## alpha-silver orthovanadate
DFT-r2SCAN results
volume: 14 Å³/atom
lab value: volume 14.55 Å³/atom (153 K, diffraction)

## ordered Si0.5Ge0.5 (space group Imm2)
DFT-PBE results
volume: 22 Å³/atom

## Si3Ge2Sn (space group P3m1), +1% uniaxial strain along [0001]
CHGNet 0.3.0 (machine-learned potential) results
volume: 24 Å³/atom

## Cs4Au6S5 (space group P31m), +1.5% uniaxial strain along [0001]
DFT-PBEsol results
volume: 32 Å³/atom
lab value: unstrained Cs4Au6S5 (P31m): volume 32.04 Å³/atom (diffraction)